Simulation summary

PET-MAD-S 1.6 (machine-learned potential) gives HfSnS4 in Imma an E_form of -1.14 eV atom⁻¹.
PET-OMat-S (machine-learned potential) gives ZrTiCoSi2 in I-4m2 an E_form of -0.66 eV atom⁻¹.
DFT (PBEsol) predicts that the titanium niobium boride TiNbB2 in Pmn21 (remark: doubtful: it includes the strain energy of another functional's geometry) has an E_form of -0.85 eV atom⁻¹.
PET-OMat-S (machine-learned potential) gives the niobium lead silicide Nb6PbSi in Pm-3 an E_form of -0.09 eV atom⁻¹.
DFT (r2SCAN) predicts that HfTiZrSe4Te2 in Cm (remark: doubtful: it includes the strain energy of another functional's geometry) has an E_form of -1.29 eV atom⁻¹.
DFT (PBEsol) gives Hg3MgO2S2 in P3m1 an E_form of -0.58 eV atom⁻¹.
SevenNet-l3i5 (machine-learned potential) gives 1T-NiTe2 an E_form of -0.24 eV atom⁻¹. In experiments on NiTe2 (P-3m1), the formation enthalpy is -21 kcal/mol (298 K).
DFT (r2SCAN) predicts that Sr2TiPbO6 in P4mm has an E_form of -2.63 eV atom⁻¹.
DFT (r2SCAN) predicts that the mercury phosphide HgP4 in P21/c has an E_form of 0.01 eV atom⁻¹.
DFT (PBEsol) predicts that C2Hf2N3NbTi2 in Imm2 has an E_form of -1.45 eV atom⁻¹.
DFT (PBE) gives YMn6Sn5Ge in P-6m2 an E_form of -0.15 eV atom⁻¹.
MS2 predicts that ordered W0.5Mo0.5B2 in R3m (remark: doubtful: it includes the strain energy of another functional's geometry) has an E_form of -0.33 eV atom⁻¹.
DFT (LDA) predicts that a 2D form of ordered W0.5Mo0.5O3 in Pm (layer number N = 1) (remark: doubtful: it includes the strain energy of another functional's geometry) has an E_form of -2.24 eV atom⁻¹.
DFT (PBEsol) gives the lithium titanium oxide LiTiO2 in I41/amd an E_form of -2.76 eV atom⁻¹.
DFT (PBE) gives wolframite-type O4ScTa an E_form of -3.20 eV atom⁻¹.
DFT (PBEsol) predicts that CoNiSi4 in P4/mmm (remark: doubtful: it includes the strain energy of another functional's geometry) has an E_form of -0.55 eV atom⁻¹.
PET-OMAD-S (machine-learned potential) predicts that C2MoSi in R3m has an E_form of 0.25 eV atom⁻¹.
DFT (LDA) predicts that La2CeIr9 intermetallic in R3m has an E_form of -0.51 eV atom⁻¹.
DFT (PBE) predicts that Ga5P3As2 in R3m has an E_form of -0.39 eV atom⁻¹.
SevenNet-0 (machine-learned potential) predicts that Cd3SSeTe in P3m1 has an E_form of -0.56 eV atom⁻¹.
DFT (PBE) gives In3AlP4 in I-42m an E_form of -0.33 eV atom⁻¹.
r2SCAN+D3(BJ)-ATM+SOC predicts that ordered Hf0.5Ti0.5Si in Pmc21 (remark: doubtful: it includes the strain energy of another functional's geometry) has an E_form of -0.83 eV atom⁻¹.
PET-OMat-S (machine-learned potential) predicts that rock-salt ClNa in Fm-3m has an E_form of -1.96 eV atom⁻¹. When it is measured, the formation enthalpy is -411 kJ/mol (298 K, thermochemical table).
optB88-vdW predicts that eta-AuSn4 in Ccce (remark: doubtful: it includes the strain energy of another functional's geometry) has an E_form of 0.04 eV atom⁻¹. In the lab, AuSn4 (Aea2) shows a formation enthalpy of -39.5 kJ/mol (solution calorimetry).
PET-OMat-S (machine-learned potential) gives ordered W0.5Mo0.5 in Cmmm an E_form of -0.01 eV atom⁻¹.
rev-vdW-DF2 predicts that C3N3Ta2W4 in Cm has an E_form of -0.60 eV atom⁻¹.
DFT (PBE) predicts that BaSrZr2O6 in Cmcm has an E_form of -3.31 eV atom⁻¹.
r2SCAN+rVV10 predicts that a sheet of TaTi2Se6 in C2/m (1 layer) has an E_form of -1.10 eV atom⁻¹.
DFT (PBE) predicts that CrB-type CaSi in Cmcm has an E_form of -0.59 eV atom⁻¹. In the lab, it shows a formation enthalpy of -99.21 kJ/mol (powder, 298 K, Knudsen effusion mass spectrometry and microbalance).
DFT (r2SCAN) gives CaMg2Bi2 intermetallic in P-3m1 (remark: doubtful: it includes the strain energy of another functional's geometry) an E_form of -0.70 eV atom⁻¹.
PET-OMat-S (machine-learned potential) gives Mg2N4SiSn in Pc an E_form of -0.77 eV atom⁻¹.
DFT (r2SCAN) predicts that Cd2Hg3SeTe4 in Cm has an E_form of -0.36 eV atom⁻¹.